DFT results

compound  space group  system  functional  remark  formation energy [eV/atom]  experiment
GeZr3O8  I4/mmm, #139  -  MACE-MPA-0 (machine-learned potential)  -  -2.87  -
Co9Mg5Sb7  P-6, #174  -  RPBE  doubtful: it includes the strain energy of another functional's geometry  0.01  -
SnAuLu  P6_3mc, #186  -  MACE-MPA-0 (machine-learned potential)  -  -0.77  -
EuNi2Ga3  Cmcm  -  PBE+U  -  -0.49  -
ZnMgO2  R3m, #160  -  PBE  -  -2.03  -
LuInN2  P4/mmm  -  PBEsol  -  -0.91  -
Zr2CN  Pmmn, #59  -  revTPSS  doubtful: it includes the strain energy of another functional's geometry  -1.50  -
Ag2AlGaSe4  I-4  -  PET-OMAD-S+D3(BJ) (machine-learned potential)  -  -0.41  -
PbSi5C5Sn  P3, #143  -  PET-OMat-S (machine-learned potential)  -  0.36  -
rock-salt germanium(II) telluride  -  -  MACE-MPA-0 (machine-learned potential)  doubtful: it includes the strain energy of another functional's geometry  -0.10  GeTe (R3m): formation enthalpy -49.5 kJ/mol (powder, 298 K)
Co7Ti4Ge6  Im-3m, #229  -  r2SCAN  -  -0.44  -
Ti2GeO3  P-6m2  -  PBEsol  -  -2.17  -
FeCo  R-3m, #166  -  rSCAN  doubtful: it relaxed to a cell whose proportions differ from the given one's by over 8%  0.00  -
CuAgCo2  P-6m2, #187  -  SevenNet-0 (machine-learned potential)  -  0.33  -
Al3VO6  R3, #146  -  PBEsol  -  -2.84  -
FeCo2Cs5O6  I-42d, #122  -  PBE+U  -  -1.48  -
CuTlI3  P6_3/mmc, #194  -  PBE  -  -0.39  -
Nb3SnPb2O9  P-3m1, #164  -  SevenNet-0 (machine-learned potential)  -  -1.92  -
Al8Te2Se3S3  P3m1, #156  -  MACE-MPA-0+D3(BJ) (machine-learned potential)  -  -0.62  -
Ge2BiSbTe5  P1  P1 order with 67% unlike pairs  PBEsol+SOC  doubtful: it includes the strain energy of another functional's geometry  -0.08  -
SbTaBr8  P2/m, #10  -  optB88-vdW  -  -1.13  -
YLa5O9  P3m1, #156  -  SevenNet-l3i5 (machine-learned potential)  -  -3.43  -
AlIn5N3Sb3  Pm, #6  -  PBE  -  0.09  -
GaCuSi  P4/nmm, #129  -  LDA  -  0.09  -